Computed values

compound & space group & system & measured & theory & remark & result \\
\hline
Ba$_{2}$SrTi$_{3}$O$_{9}$ & Cmmm & -2.4% strain applied along the [010] axis & - & MACE-MPA-0+D3(BJ) (machine-learned potential) & - & strain-induced change in total energy 6.715 meV atom⁻¹; uniaxial stress σ (positive in tension) -7.197 GPa \\
VHf2Se6 & P-3m1 & - & - & rev-vdW-DF2 & - & volume per atom 23 Å3/atom \\
InAl$_{3}$O$_{6}$ & R3 & - & - & vdW-DF & - & enthalpy of formation -2.7 eV/atom \\
Hg$_{3}$Sb & Fm-3m & - & - & GGA-PBEsol & - & theoretical E$_{g}$ 0.0 eV \\
Sc$_{2}$GaAlO$_{6}$ & Cm & - & - & SevenNet-0+D3(BJ) (machine-learned potential) & - & volume per atom 11 Å3/atom \\
GeSSe & - & ultrathin sheet & - & WC & doubtful & conduction band minimum below the vacuum level 5.7 eV \\
ScGaAl$_{2}$O$_{6}$ & P-3m1 & cell parameters taken from ScInAl$_{2}$O$_{6}$ & - & GGA-PBEsol & - & theoretical E$_{g}$ 2.8 eV \\
NbAs & I41md & - & volume 17.39 Å³/atom (diffraction) & r²SCAN & - & volume per atom 18 Å3/atom \\
tin selenide (SnSe) & P4$_{2}$/mmc & cell parameters taken from PtSe & - & r²SCAN+rVV10 & doubtful & electronic density of states near the Fermi level (within about 0.2 eV) 0.474 states/eV per atom \\
RuNiAl2 & P4/mmm & +1% biaxial strain in the (110) plane & - & RPBE & - & volume per atom 13 Å3/atom \\
2H-WSe2 & P63/mmc & -3% uniaxial strain along [0001] & unstrained WSe2 (layer-type, P63/mmc): band gap 1.2 eV & HSE06@PBE & - & theoretical E$_{g}$ 1.1 eV \\
manganese phosphorus trisulfide (MnPS$_{3}$) & C2/m & (001) in-plane biaxial strain of +2.4% & - & optB88-vdW & - & net spin moment 0.0 μB per atom \\
Ag$_{3}$Cu$_{9}$Sn$_{4}$ & Pm & - & - & PBE+D3(BJ) & doubtful & electronic density of states near the Fermi level (within about 0.4 eV) 0.254 states/eV per atom \\
SrZrPd$_{4}$Si$_{4}$ & P4mm & - & - & GGA-PBE & - & enthalpy of formation -0.7 eV/atom \\
TlSbTi$_{2}$O$_{6}$ & Amm2 & - & - & GGA-PBEsol & doubtful & CBM effective mass 1.43 m0 \\
ScGa$_{2}$AlO$_{6}$ & Cm & - & - & r²SCAN & doubtful: it includes the strain energy of another functional's geometry & enthalpy of formation -2.8 eV/atom \\
WRuIrCo & Pmmm & - & - & GGA-PBEsol & - & electronic density of states near the Fermi level (within about 0.2 eV) 0.517 states/eV per atom; avg. Fermi velocity v$_{F}$ 4.760 10⁵ m/s; Hill shear modulus 204.5 GPa; isotropic Young's modulus in the Voigt–Reuss–Hill (VRH) scheme 512.2 GPa; ν$_{H}$ 0.252; polycrystalline longitudinal sound velocity 6.057 km s⁻¹ \\
Hf$_{2}$TiS$_{3}$Se$_{3}$ & - & ultrathin sheet & - & GGA-PBEsol & - & conduction band minimum below the vacuum level 5.3 eV \\
Sn$_{2}$Ge$_{3}$Te$_{5}$ & Cm & (001) in-plane biaxial strain of +2.4% & - & GGA-PBE & - & a-axis lattice constant 14.88 Å; b-axis lattice constant 4.437 Å; cell parameter along the c axis 10.58 Å; mass per unit volume 5.952 g cm⁻³; mean nearest-neighbour distance 2.894 Å; d$_{min}$(Ge–first shell) 2.819 Å \\
K$_{2}$PdNi$_{3}$O$_{6}$ & C2/m & - & - & PBE+U & - & a-axis lattice constant 10.46 Å; b-axis lattice constant 6.079 Å; cell parameter along the c axis 7.076 Å; angle β between the conventional lattice vectors a and c 119.4 degrees \\
TbLaTe6 & - & sheet, -0.8% biaxial strain in its plane & - & r²SCAN & doubtful & WF 4.9 eV \\
TiMoS4 & P-6m2 & - & - & GFN1-xTB (tight binding) & doubtful: it relaxed to a cell whose proportions differ from the given one's by over 8%; without LO-TO splitting & highest optical phonon frequency at Γ 395 cm-1 \\
In$_{2}$GaAlSb$_{4}$ & Cm & - & - & PET-MAD-S 1.6+D3(BJ) (machine-learned potential) & without LO-TO splitting & highest optical phonon frequency at Γ 313 cm-1 \\
W$_{2}$CoNi & P4/mmm & - & - & PET-OMat-S (machine-learned potential) & not the ground state & C$_{11}$ 180.8 GPa; C$_{12}$ 368.1 GPa; C$_{13}$ 163.8 GPa; C$_{33}$ 455.7 GPa; C$_{44}$ 61.88 GPa \\